First-principles data

## silicon(IV) oxide (space group P2_1, no. 4), [100], [010] shear strain component = +3%
DFT-PBEsol results
calculated band gap E_g: 5.56 eV
observed: unstrained SiO2 (amorphous, fused silica): band gap 9.0 eV (298 K)

## CaAsS3 (space group R-3, no. 148)
HSE06+D3(BJ) results
calculated band gap E_g: 3.08 eV

## Fe4Ga3Si (space group Im-3m, no. 229)
MS2 results
calculated band gap E_g: 0.00 eV

## Ba4BiI5 (space group Immm)
WC results
remark: doubtful: the differences between the cells may be largely numerical noise or rounding
calculated band gap E_g: 1.62 eV

## Mg2Be4Se3Te3 (space group P3m1, no. 156), at the lattice parameters of Cd2Be4Se3Te3
hybrid DFT (HSE06) results
calculated band gap E_g: 2.04 eV

## cadmium tin diarsenide (space group Ama2, no. 40), ε_biax = +1.5% in the (001) plane, all other strains zero
DFT (r2SCAN) results
calculated band gap E_g: 0.00 eV
observed: unstrained CdSnAs2 (I-42d): band gap 0.26 eV

## CsKLaBiSe4 (space group P2/m, no. 10)
mBEEF results
calculated band gap E_g: 2.04 eV

## CH4N2Se (space group Pmc2_1, no. 26), [100], [001] shear strain component = +3.6%
r2SCAN+D3(BJ) results
calculated band gap E_g: 3.21 eV